Calculated properties

crystal & space group & case & method & remark & result & experiment \\
\hline
tetragonal Ca$_{2}$O$_{6}$RuZn & I4/m & constrained to the Sr$_{2}$RuZnO$_{6}$ lattice & HSE06 & - & net spin moment 0.20 Bohr magnetons per atom & - \\
tetragonal Cu$_{2}$O$_{4}$Si & I$\bar{4}$2d & +1.6% biaxial strain parallel to (001) & HSE03 & doubtful & computed band gap 2.29 eV & - \\
InGa6P7 & Imm2 & +0.8% biaxial strain in the (001) plane & HSE06 & - & computed lowest direct bandgap 2.156 eV & - \\
rhombohedral Be$_{3}$CdSeTe$_{3}$ & R3m & constrained to the Be$_{3}$ZnSeTe$_{3}$ lattice & PBEsol & doubtful & ⟨ε$_{∞}$⟩ 7.841; n$_{avg}$ (long-wavelength limit, mean over directions) 2.800 & - \\
orthorhombic CdInPt$_{2}$ & Pmm2 & - & BEEF-vdW & - & formation energy per atom -0.36 eV/atom & - \\
tetragonal HgSb$_{4}$Sn$_{2}$Zn & I$\bar{4}$ & - & r2SCAN & - & lowest zone-center optical phonon frequency (negative if imaginary) 33.33 1/cm & - \\
orthorhombic Ca$_{2}$Se$_{4}$Si & Ama2 & - & PBEsol & - & ε(0) 13.2 & - \\
orthorhombic Al$_{4}$NP$_{3}$ & Amm2 & under an applied pressure of 4 GPa & TASK & - & computed band gap 0.61 eV & - \\
tetragonal InTi$_{3}$ & P4/mmm & - & HSE06 & - & formation energy per atom -0.10 eV/atom & - \\
monoclinic Au$_{4}$CsI$_{2}$Rb$_{5}$ & C2 & - & r2SCAN & - & computed band gap 3.14 eV & - \\
cubic AlCa$_{3}$O & Pm$\bar{3}$m & +1% [110] uniaxial strain, lateral dimensions fixed & PBEsol & - & lowest zone-center optical phonon frequency (negative if imaginary) 145.9 1/cm & - \\
orthorhombic AlC$_{2}$Ga$_{3}$O$_{2}$ & Fmm2 & - & SevenNet-l3i5 (machine-learned potential) & - & volume 12.3 A^3/atom & - \\
rhombohedral As$_{2}$Ga$_{4}$InP$_{3}$ & R3m & - & HSE06 & - & volume 22.4 A^3/atom & - \\
Zr3W & Immm & - & r²SCAN+D3(BJ)-ATM & - & D(E) averaged from about 0.2 eV below to about 0.2 eV above E$_{F}$ 0.977 states/eV per atom; average Fermi velocity 3.910 10⁵ m/s & - \\
rhombohedral Ge$_{4}$Ni$_{2}$Ru & R$\bar{3}$m & - & r²SCAN+rVV10 & - & formation energy per atom -0.14 eV/atom & - \\
PbSi6C & P3m1 & - & PET-OMat-S (machine-learned potential) & - & incompressibility 51 GPa & - \\
orthorhombic BrCl$_{5}$CsSnTl & Imm2 & - & PBEsol & without LO-TO splitting & maximum zone-center phonon frequency (no LO-TO splitting) 293 1/cm & - \\
rhombohedral HgMg$_{2}$Te$_{5}$Zn$_{2}$ & R3m & - & HSE06 & - & unit cell dimension a 4.492 Å; c-axis length 55.19 Å; crystal density 5.258 g/cm3; mean nearest-neighbor separation 2.730 Å; shortest center-to-vertex distance in the Te coordination polyhedron 2.664 Å; longest Te bond length in the first coordination shell 2.820 Å & - \\
GaAgTe4 & P2/m & at 1 GPa & r2SCAN & without LO-TO splitting & maximum zone-center phonon frequency (no LO-TO splitting) 176 1/cm & - \\
hexagonal platinum disulfide & P6$_{3}$mc & - & r²SCAN+rVV10 & - & computed band gap 1.08 eV & PtS2 (P-3m1): band gap 0.7 eV (powder, quoted from Hulliger) \\
tetragonal Br$_{2}$Cl$_{4}$Fr$_{2}$LiSc & I4/mmm & - & r2SCAN & - & formation energy per atom -2.27 eV/atom & - \\
SrSiO3 & Pm-3m & at 5 GPa & r²SCAN+D4 & - & lowest zone-center optical phonon frequency (negative if imaginary) 268.3 1/cm; ⟨ε$_{∞}$⟩ 3.651; n$_{avg}$ (long-wavelength limit, mean over directions) 1.911; birefringence Δn (n$_{e}$ − n$_{o}$) 0.000 & SrSiO3 (monoclinic) at ambient pressure: refractive index 1.637 (at 589 nm, larger of two listed indices) \\
tetragonal Au$_{3}$V & I4/mmm & - & optPBE-vdW & not the ground state & formation energy per atom 0.04 eV/atom & - \\
Pb3SnSe4 & R-3m & -2% biaxial strain in the (0001) plane & HISS & - & volume 28.0 A^3/atom & - \\